Simulation summary

Formula, Space group, System, observed, Method, Volume [Å³ per atom]
Bi1 O14 Sb3 Zr4, "R-3m, #166", -, -, MACE-MPA-0+D3(BJ) (machine-learned potential), 13.8
Ag1 Cl2 Cu1, "R3m, #160", -, -, GFN1-xTB (tight binding), 23.7
PtIn2, Fm-3m, -, volume 21.37 Å³/atom (diffraction), DFT (PBEsol), 21.4
Cd2Ta2O7, Fd-3m, +3% biaxial strain in the (001) plane, unstrained Cd2Ta2O7 (Fd-3m): volume 12.71 Å³/atom (diffraction), DFT (PBEsol), 13.2